Calculated properties

We ran rSCAN on LaScTa2O8 (I-4) and found that its V/N is 12.4 Å3/atom.
We ran EAM (force field) on L12 Au3Pd (No. 221) and found that its V/N is 16.4 Å3/atom.
When D023 hafnium trialuminide (No. 139) is calculated with DFT (LDA), the V/N is 16.3 Å3/atom.
When the bismuth gallium tantalum selenide BiGaTa2Se8 (No. 3) is calculated with PET-OMAD-S+D3(BJ) (machine-learned potential), the V/N is 22.4 Å3/atom.
We ran MACE-MPA-0 (machine-learned potential) on moncheite (platinum ditelluride) and found that its V/N is 26.1 Å3/atom. In the lab, it shows a volume of 24.43 Å³/atom (diffraction).
We ran DFT-PBE on HgCdSe2 (P3m1) and found that its V/N is 30.4 Å3/atom.
When B20 cobalt monogermanide (No. 198) is calculated with DFT-PBEsol, the V/N is 12.0 Å3/atom.
When thortveitite-type scandium disilicate is calculated with rigid-ion Morse (force field), the V/N is 11.7 Å3/atom. As measured, Sc2Si2O7 (C2/m) has a volume of 11.47 Å³/atom (diffraction).
We ran rVV10 on the zirconium molybdenum tungsten telluride ZrMoW2Te8 (No. 6) and found that its V/N is 27.3 Å3/atom.
When the niobium molybdenum nitride NbMoN2 (No. 187) is calculated with DFT-PBEsol, the V/N is 10.3 Å3/atom.
We ran PET-OMat-S (machine-learned potential) on C5Hf4NZr2 (No. 8) and found that its V/N is 12.6 Å3/atom.
We ran PET-MAD-S 1.6 (machine-learned potential) on MgCuSe2 (Pmn21) and found that its V/N is 23.2 Å3/atom.
We ran DFT (LDA) on BiCa4OSb (No. 63) and found that its V/N is 24.5 Å3/atom.
When GeO4Si (No. 14) is calculated with MACE-MPA-0 (machine-learned potential), the V/N is 8.9 Å3/atom.
We ran DFT-PBEsol on HfGe3Si4O16 (P1) and found that its V/N is 16.5 Å3/atom.
We ran DFT-PBEsol on ThCr2Si2-type SrCo2P2 (I4/mmm) and found that its V/N is 16.0 Å3/atom. As measured, it has a volume of 16.71 Å³/atom (diffraction).
We ran DFT-r2SCAN on zinc-blende gallium phosphide and found that its V/N is 20.2 Å3/atom. Measurements on GaP (F-43m) find a volume of 20.24 Å³/atom (diffraction).
We ran DFT-PBEsol on the titanium niobium germanide TiNbGe4 (No. 22) and found that its V/N is 15.7 Å3/atom.
When CNNbTi (No. 160) is calculated with MACE-MPA-0 (machine-learned potential), the V/N is 10.4 Å3/atom.
We ran DFT-r2SCAN on Si3C2Ge (I-4m2) and found that its V/N is 13.2 Å3/atom.
When barium zirconate (No. 74) is calculated with DFT-PBE, the V/N is 15.1 Å3/atom. Experimentally, BaZrO3 (Pm-3m) has a volume of 14.73 Å³/atom (diffraction).
We ran PET-OMat-S (machine-learned potential) on B31 nickel monosilicide and found that its V/N is 12.1 Å3/atom. In the lab, NiSi (Pnma) shows a volume of 12.15 Å³/atom (diffraction).
We ran DFT-PBE on SSeZr (No. 74) and found that its V/N is 25.3 Å3/atom.
We ran DFT-r2SCAN on LiPSe2 (No. 9) and found that its V/N is 21.8 Å3/atom.